First-principles data

[PBEsol] MgCd2S3, (10-10) film, about 10 Å thick ({211} on the underlying cubic axes), with Hg for the outermost Cd: calculated smallest direct gap = 0.527 eV
[HSE06] tetragonal RbClF in I4/mmm, tetragonal, (100) slab, thickness t = 7.9 Å: calculated smallest direct gap = 3.957 eV
[HSE06+D3] triclinic Re2SSe3 in P-1, triclinic, two-dimensional (2D) nanosheet, 2L: calculated smallest direct gap = 1.929 eV
[HISS+SOC] tetragonal Pb2Sn2S3Se in P4mm, tetragonal, (110) slab, thickness t = 14.7 Å: calculated smallest direct gap = 0.773 eV
[LDA] monoclinic AlB3N2P2 in Cm, monoclinic, two-dimensional (2D) nanosheet, 1 layer thick: calculated smallest direct gap = 2.301 eV
[LDA] tetragonal Zr2TiO6 in P42/mnm, tetragonal, (100) slab, thickness t = 4.8 Å: calculated smallest direct gap = 3.683 eV
[HSE06] rhombohedral CsBrF6 in R-3m, rhombohedral, (11-20) slab, thickness t = 5.8 Å: calculated smallest direct gap = 5.234 eV
[HSE06] Cd3Zn2SeTe4 in R3m, (11-20) surface, 8.8 Å film: calculated smallest direct gap = 2.256 eV
[vdW-DF2] Pb3Zn2S5 in C2/m, (010) surface, 6.1 Å film: calculated smallest direct gap = 0.813 eV
[r2SCAN] monoclinic Sr2Ta2O7 in C2/m, monoclinic, (110) slab, thickness t = 5.6 Å: calculated smallest direct gap = 4.354 eV; vs observed: bulk Sr2Ta2O7 (Cmcm): band gap 4.6 eV (powder)
[HSE06] monoclinic BaSiSe3 in C2/m, monoclinic, (001) slab, thickness t = 16.0 Å: calculated smallest direct gap = 3.213 eV
[HSE06] HgZn3SSe3 in Cm, (010) surface, 4.0 Å film: calculated smallest direct gap = 2.968 eV
[HSE06] orthorhombic Cu2GeSSe2 in Cmc21, orthorhombic, (100) slab, thickness t = 17.3 Å: calculated smallest direct gap = 1.364 eV
[HSE06] rhombohedral Y2ScAlO6 in R-3, rhombohedral, (11-20) slab, thickness t = 5.5 Å: calculated smallest direct gap = 5.106 eV
[HSE06+D3(BJ)] rhombohedral AlPSe3 in R3, rhombohedral, two-dimensional (2D) nanosheet, 1 layer thick: calculated smallest direct gap = 1.808 eV, orientationally averaged effective hole mass (harmonic average) = 0.344 m_e
[HSE06] Pb5S3Te2 in R-3m, (010) surface, 6.5 Å film: calculated smallest direct gap = 0.244 eV
[HSEsol] monoclinic SrBiO2Cl in P21/m, monoclinic, (010) slab, thickness t = 6.3 Å: calculated smallest direct gap = 4.365 eV; vs observed: bulk SrBiO2Cl (Cmcm): band gap 3.5 eV (powder)
[r2SCAN] tetragonal In2AlNAs2 in I-4m2, tetragonal, (100) slab, thickness t = 4.0 Å: calculated smallest direct gap = 0.732 eV
[HSE12] cubic K2Po in Fm-3m, cubic, (111) slab, thickness t = 19.1 Å: calculated smallest direct gap = 2.566 eV
[HSE06] orthorhombic RbCu2I3 in Pnma, orthorhombic, (001) slab, thickness t = 16.6 Å: calculated smallest direct gap = 3.594 eV
[GW (G0W0@r²SCAN)] tetragonal AgBO2 in I-42d, tetragonal, (110) slab, thickness t = 11.5 Å: calculated smallest direct gap = 3.640 eV
[HSE06] CsRbHCl in R3m: calculated smallest direct gap = 4.528 eV
[r²SCAN+SOC] pyroxene-type BiGaO3, (001) slab, thickness t = 14.9 Å: calculated smallest direct gap = 2.122 eV
[rev-vdW-DF2] monoclinic Bi4Sb2SeTe8 in Cm, monoclinic, two-dimensional (2D) nanosheet, 1 layer thick: calculated smallest direct gap = 1.010 eV
[PBEsol] monoclinic Pb5Sn2Se7 in C2/m, monoclinic, (010) slab, thickness t = 13.4 Å: calculated smallest direct gap = 0.618 eV
[r²SCAN+rVV10] tetragonal NaLiTe in P4/nmm, tetragonal, (100) slab, thickness t = 13.4 Å: calculated smallest direct gap = 2.489 eV
[BEEF-vdW] InSeF in C2/m, sheet, 2 layers: calculated smallest direct gap = 1.689 eV
[N12] CsBC2F8 in P21/m, (010) surface, 7.5 Å film: calculated smallest direct gap = 6.301 eV
[HSE06] TiGeO4, (100) film, about 9 Å thick (on the ordered crystal's own axes), with Sn for the outermost Ti: calculated smallest direct gap = 3.414 eV
[r²SCAN+D3(BJ)] monoclinic ScSbSeTe2 in C2/m, monoclinic, two-dimensional (2D) nanosheet, 2L: calculated smallest direct gap = 1.237 eV
[HSE06] tetragonal Ag2InGaTe4 in I-42m, tetragonal, (100) slab, thickness t = 12.5 Å: calculated smallest direct gap = 1.461 eV; vs observed: AgGa0.5In0.5Te2 (alloy, I-42d): band gap 1.16 eV (film, 295 K, optical absorption edge)
[HSE12] AcOBr in P4/nmm, (100) surface, 6.4 Å film: calculated smallest direct gap = 4.640 eV